- AgAlS₄Sn in I4̄, #82: MACE-MPA-0+D3(BJ) (machine-learned potential) cell volume per atom 23.1 Å³ per atom
- Fr3CsPt2H4 in Amm2, +3% biaxial strain in the (100) plane: DFT-HSE06 (remark: without LO-TO splitting) maximum zone-center phonon frequency (no LO-TO splitting) 1930 cm-1
- AlZr in P4/mmm, #123: DFT (LDA) D(E) averaged from about 0.2 eV below to about 0.2 eV above E_F 0.741 states/eV per atom, Fermi velocity averaged over the Fermi surface 4.983 10⁵ m/s
- Ba3Lu4O9 in R3, +1.5% uniaxial strain along [1-100]: DFT-HSE06 computed direct gap E_g,dir 4.961 eV; vs measured: unstrained Ba3Lu4O9 (R3): band gap = 5.64 eV (powder, diffuse reflectance)
- PPdSc in F4̄3m, #216: DFT (LDA) electron band mass 0.63 m₀
- CuO₈Te₂Y in P1̄, #2: MACE-MPA-0 (machine-learned potential) (remark: doubtful: it relaxed to a cell whose proportions differ from the given one's by over 8%) modulus of rigidity (Hill average) 43.19 GPa, E_Hill 111.3 GPa, Poisson's ratio (Hill) 0.289, aggregate compressional wave velocity V_P 5.152 km s⁻¹, transverse elastic wave velocity in the polycrystal 2.807 km s⁻¹, Debye temperature from elastic wave velocities 391.3 K
- Ti2Ge5C7 in R3m, -2.4% biaxial strain in the (0001) plane: DFT-HSE06 computed E_gap 1.17 eV
- BiCl₆CsPb in P312, #149: DFT (LDA) (remark: doubtful: it relaxed to a cell whose proportions differ from the given one's by over 8%) modulus of rigidity (Hill average) 2.55 GPa, E_Hill 7.16 GPa, elastic modulus C11 25.05 GPa, elastic modulus C12 21.81 GPa, elastic modulus C13 9.60 GPa
- BIr in P6̄m2, #187: DFT-HSE06 cell volume per atom 10.6 Å³ per atom
- Mg₃MoP₄ in Pmn2₁, #31: DFT-HSE06 enthalpy of formation -0.31 eV per atom
- Cs₂F₅MoO in I4mm, #107: optB88-vdW maximum site-projected spin moment 0.820 μB
- GaGeInTe₃ in Fmm2, #42: PET-MAD-S 1.6 (machine-learned potential) cell volume per atom 27.9 Å³ per atom